Q: What does r²SCAN give for Hg2Zn3Se4Te (space group R3m)?
A: The volume per atom is 27 Å³ per atom.

Q: What does vdW-DF give for RbNaS (space group P4/nmm)?
A: The volume per atom is 30 Å³ per atom.
When RbNaS (P4/nmm) is measured, the volume is 27.78 Å³/atom (diffraction).

Q: What does MACE-MPA-0 (machine-learned potential) give for Cd6Zn2SSe7 (space group P3m1) (+1.5% biaxial strain in the (0001) plane)?
A: The volume per atom is 29 Å³ per atom.

Q: What does r2SCAN+SOC give for LaYV2O8 (space group I-4m2) (at 12 GPa)?
A: The volume per atom is 13 Å³ per atom.